First-principles data

SevenNet-0 (machine-learned potential) gives C15 MgCu2 (at 10 GPa) a volume of 13.2 Å³/atom. As measured, MgCu2 (Fd-3m) at ambient pressure has a volume of 14.42 Å³/atom (diffraction).
Tersoff (force field) gives Ge2Si5 (Cm) (at 2 GPa) a volume of 20.3 Å³/atom.